We ran WC+SOC on TiTa2Ru3 (P4/mmm) and found that its calculated E_gap is 0.0 eV.
In experiments on LiCl (Fm-3m) at ambient pressure, the volume is 17.00 Å³/atom (diffraction). When rock-salt lithium chloride (Fm-3m) (P = 6 GPa) is calculated with GGA-PBEsol, the cell volume per atom is 14 A^3/atom.
When InAl2N3 (I-4m2) (ε_biax = -3% in the (001) plane) is calculated with GGA-PBEsol, the energy relative to the unstrained structure is 15.49 meV/atom and the average in-plane stress (tensile positive) is -7.164 GPa.
When Na4HI3 (Pm-3m) is calculated with GGA-PBEsol, the electron effective mass is 0.42 m0.
Experiment gives MgS (Fm-3m) a = 5.2 Å (298 K, X-ray powder diffraction) and a density of 2.68 g/cm³ (cubic, theoretical density). When B1 magnesium sulfide is calculated with GGA-PBEsol, the lattice parameter a is 5.178 angstrom, the calculated density is 2.697 g/cm^3, the mean NN distance is 2.589 angstrom and the average distance d_avg from Mg to the 6 nearest atoms is 2.589 angstrom.
When unstrained PbS (Fm-3m) is measured, the highest zone-centre phonon is 65 cm⁻¹ (at 300 K). We ran GGA-PBEsol on galena (PbS) (Fm-3m) (+2% biaxial strain in the (001) plane) (remark: without LO-TO splitting) and found that its highest phonon wavenumber at q = 0 (without LO–TO splitting) is 77 1/cm.
We ran GGA-PBEsol on TiIrAl2 (I-4m2) and found that its calculated density is 8.401 g/cm^3, its mean NN distance is 2.735 angstrom, its lattice parameter a is 3.885 angstrom, its lattice constant c is 7.701 angstrom and its ⟨d⟩ from the Ir site to its 12 NNs is 2.739 angstrom.
When TiNbC2 (I4_1/amd) is calculated with PET-OMAD-S (machine-learned potential) (remark: without LO-TO splitting), the highest phonon wavenumber at q = 0 (without LO–TO splitting) is 618 1/cm.
When TaWMoN3 (P3m1) is calculated with r²SCAN, the stiffness matrix element C33 is 720.6 GPa, the stiffness matrix element C44 is 126.7 GPa, the Drude plasma energy ħω_p averaged over directions is 5.352 eV, the ħω_p,ab is 5.721 eV, the c-axis Drude plasma frequency is 4.525 eV and the directionally averaged resistivity–mean free path product is 8.918 10⁻¹⁶ Ω m².
We ran GGA-PBEsol on CsCl-type LiAg (Pm-3m) and found that its electron-phonon mass enhancement parameter λ is 0.398 and its mean free path l_e of conduction electrons at room temperature is 14.47 nm.
Experimentally, SrSi2 (I41/amd) has a volume of 22.63 Å³/atom (diffraction). We ran GGA-PBEsol on β-SrSi2 (I41/amd) and found that its cell volume per atom is 22 A^3/atom.
We ran LDA on LiNiBC (P4/nmm) and found that its softest optical mode frequency at q = 0 (negative if unstable) is -59.55 1/cm.
We ran r²SCAN on Au2InSn (P-6m2) (same cell size and shape as Au2AgSn) and found that its electronic density of states near the Fermi level (within about 0.2 eV) is 0.279 states/eV per atom and its Fermi velocity averaged over the Fermi surface is 11.34 10⁵ m/s.
When tetragonal lithium indium oxide (+2% biaxial strain parallel to (001), zero out-of-plane strain) is calculated with PBE+D3, the energy relative to the unstrained structure is 7.280 meV/atom and the average in-plane stress (tensile positive) is 5.263 GPa.
We ran LDA on TiCu2Al (Fm-3m) and found that its electronic density of states near the Fermi level (within about 0.2 eV) is 0.408 states/eV per atom, its Fermi velocity averaged over the Fermi surface is 5.126 10⁵ m/s, its arithmetic mean of the Voigt and Reuss shear moduli is 67.42 GPa, its aggregate Young's modulus Y (VRH) is 177.6 GPa, its stiffness matrix element C11 is 202.2 GPa and its stiffness matrix element C12 is 141.2 GPa.
Measurements on Mg3Sb2 (P-3m1) find a shear modulus of 15.7 GPa (resonant ultrasound spectroscopy) and a Young's modulus of 41 GPa (approximate value). We ran PET-OMAD-S (machine-learned potential) on trigonal magnesium antimonide and found that its arithmetic mean of the Voigt and Reuss shear moduli is 19.36 GPa, its aggregate Young's modulus Y (VRH) is 50.85 GPa, its stiffness matrix element C11 is 77.76 GPa, its stiffness matrix element C12 is 40.66 GPa, its stiffness matrix element C13 is 24.52 GPa and its stiffness matrix element C33 is 75.05 GPa.